ZnGa2SeS3 [Cm] | HISS | theoretical band gap: 3.17 eV
MgV2O6 [C2/m], (010) biaxial strain, ε∥ = -2.4%, ε⊥ = 0 | HSE06 (remark: without LO-TO splitting) | top optical phonon: 1063 cm-1; vs experiment: unstrained MgV2O6 (monoclinic brannerite-type, C2/m): highest zone-centre phonon = 922 cm⁻¹ (powder, 300 K, Raman)
Hf2ZrS3Se3 [P3m1] | HSE06+D3 | theoretical smallest direct gap: 1.701 eV
RbNaOsO4 [I-4] | optPBE-vdW | theoretical smallest direct gap: 1.288 eV
Y2NiSi [Amm2] | PBEsol | bulk modulus: 82 GPa
Cd4PbS5 [I4/mmm] | r²SCAN+SOC | energy of formation: -0.67 eV/atom
Sc4Au3In [R-3m], -2% biaxial strain parallel to (10-10) | r²SCAN+SOC | volume: 19.6 Å³/atom
Sc4GaAs5 [Imm2] | OFR2 | hole mass (harmonic mean over directions): 1.188 m_e
La2AlSi2 [Immm] | LDA | density of states within about 0.2 eV of the Fermi level: 0.696 states/eV per atom
cubic inverse perovskite Ca3GeO, +1.5% uniaxial deformation along [001], cell otherwise fixed | HSE06 | lowest optical phonon at the zone centre (negative if imaginary): 100.1 cm⁻¹
RbIrSe2 [P-3m1] | LDA (remark: without LO-TO splitting) | top optical phonon: 225 cm-1
TiRu2 [Fd-3m] | HISS+SOC (remark: without LO-TO splitting) | top optical phonon: 319 cm-1